First-principles data

HSE06 hybrid DFT predicts that AlScAgLiSe4 in I-4 has a volume of 25.5 Å³/atom. r2SCAN meta-GGA predicts that MnFe5PtNi in Amm2 has a volume of 12.5 Å³/atom. PET-OMat-S+D3(BJ) (machine-learned potential) predicts that SnGe5Se12 in C2 has a volume of 29.5 Å³/atom. PET-OMat-S (machine-learned potential) gives CoPtNi2 in I4/mmm a volume of 12.1 Å³/atom. MACE-MPA-0 (machine-learned potential) gives Ba3P2O2Se6 in P-3m1 a volume of 28.6 Å³/atom. DFT (PBEsol) predicts that AgSc4Mg in P4/mmm has a volume of 22.2 Å³/atom. r²SCAN+rVV10 gives HfZr2Zn3 in P4/mmm a volume of 17.9 Å³/atom. PET-OMat-S (machine-learned potential) gives Zn2Rh4CdGe in P4/mmm a volume of 14.6 Å³/atom. PET-OMat-S (machine-learned potential) gives Rh3V in P6_3/mmc a volume of 13.7 Å³/atom. In experiments on Rh3V (Pm-3m), the volume is 13.66 Å³/atom (diffraction). TM predicts that VAlO4 in Fd-3m has a volume of 11.0 Å³/atom. rev-vdW-DF2 gives OsHBr2Cl4 in C2/m a volume of 24.2 Å³/atom. DFT (PBEsol) predicts that Sc2SnN in P63/mmc has a volume of 16.5 Å³/atom. r2SCAN meta-GGA gives In5AlAs3PSb2 in Pm a volume of 29.2 Å³/atom. optPBE-vdW gives Al2Au5Mg in Cmmm a volume of 17.4 Å³/atom. r²SCAN+D3(BJ)+SOC gives Te in Pm-3m a volume of 32.0 Å³/atom. In experiments on Te (P3221), the volume is 33.77 Å³/atom (diffraction). DFT (PBEsol) predicts that Ba3Pd3Ga2SiGe6 in Fmm2 has a volume of 21.1 Å³/atom.